Computed values

[DFT-r2SCAN] Ba2CeWO6 (Fm-3m): cell volume per atom = 16 Å^3/atom
[r²SCAN+rVV10] HfNbSe4 (R3m): cell volume per atom = 24 Å^3/atom
[HSEsol] ordered Ga0.5Al0.5Sb (P-4m2): cell volume per atom = 28 Å^3/atom
[r²SCAN+rVV10] CsHgOBr (Cmcm): cell volume per atom = 29 Å^3/atom
[r²SCAN+rVV10] HfSeS (P3m1): cell volume per atom = 24 Å^3/atom
[DFT-PBE] Hf5Ga3 (P6_3/mcm): cell volume per atom = 20 Å^3/atom; vs experiment: volume 19.48 Å³/atom (diffraction)
[DFT-r2SCAN] Ba2TaReO6 (Fm-3m): cell volume per atom = 13 Å^3/atom
[DFT-PBE] Ti6BiSb (P-4m2), no spin: cell volume per atom = 18 Å^3/atom